When Ca4GeTe5 in I4 is calculated with r2SCAN meta-GGA, the volume per atom is 31.8 Å³ per atom. When AlAgS2 in R-3m is calculated with DFT (PBEsol), the volume per atom is 19.3 Å³ per atom. In the lab, AlAgS2 (P3m1) shows a volume of 18.14 Å³/atom (diffraction). When Ga2ZnSe4 in P-42m is calculated with HSE06 hybrid DFT, the volume per atom is 24.3 Å³ per atom. When NaMgSb in F-43m is calculated with DFT-LDA, the volume per atom is 26.6 Å³ per atom. Measurements on NaMgSb (P4/nmm) find a volume of 27.57 Å³/atom (diffraction). When Al3NiCoRu in P3m1 is calculated with PET-OMat-S (machine-learned potential), the volume per atom is 12.4 Å³ per atom. When ordered Sn0.5Ge0.5 in R-3m (under 1 GPa) is calculated with r2SCAN meta-GGA, the volume per atom is 28.6 Å³ per atom. We ran DFT-LDA on TaFePtPd in I-4m2 and found that its volume per atom is 14.0 Å³ per atom. We ran DFT (PBEsol) on ordered AlAs0.2Sb0.8 in R3m and found that its volume per atom is 28.0 Å³ per atom.